Simulation summary

PBEsol predicts that FeCl2 (No. 166) has a density of states within about 0.2 eV of the Fermi level of 0.757 states/eV per atom, a mean Fermi velocity of 1.599 10⁵ m/s, a spin polarisation near the Fermi level of -100 % and a largest spin moment on one atom of 3.422 μB. Experimentally, it has an ordered moment of 4.5 μB (CdCl2 type, for Fe, extrapolated to 0 K). PBE gives Cs3BrI2 (No. 139) a mean electron effective mass of 0.36 m_e. PBEsol predicts that rocksalt CdO has a volume of 13.0 Å³/atom. Experiment gives CdO (Fm-3m) a volume of 12.94 Å³/atom (diffraction). PBE gives AuAg2In (P3m1) (+2.4% biaxial strain in the (11-20) plane, other dimensions held) a mean distance to the nearest neighbour of 2.963 Å, a shortest distance from In to its first shell of neighbours of 3.034 Å and a longest distance from In to its first shell of neighbours of 3.142 Å. GFN1-xTB (tight binding) predicts that GeSi2N4 (P21/m) (-3% biaxial strain in the (001) plane) has a mean electron effective mass of 0.89 m_e. rVV10 gives h-BN a volume of 9.1 Å³/atom. Experiment gives it a volume of 9.04 Å³/atom (diffraction). PBEsol gives ordered Hf0.4Ti0.6N (No. 139) a formation energy of -1.94 eV/atom. r2SCAN predicts that fcc Sn has a volume of 27.2 Å³/atom. In the lab, Sn (I41/amd) shows a volume of 27.06 Å³/atom (298 K, diffraction). PET-OMat-S (machine-learned potential) predicts that Al2PSb (R3m) (+1% biaxial strain in the (0001) plane) has a lowest optical phonon at the zone centre (negative if imaginary) of 70.81 cm⁻¹. HSE06 predicts that Pb3ZrHf2O9 (No. 123) has a theoretical smallest direct gap of 3.500 eV. r2SCAN gives Hf2CuAl (No. 156) a density of states within about 0.2 eV of the Fermi level of 0.557 states/eV per atom and a mean Fermi velocity of 3.530 10⁵ m/s. PBE gives RbScNb2O6 (No. 121) a density of states within about 0.2 eV of the Fermi level of 0.612 states/eV per atom.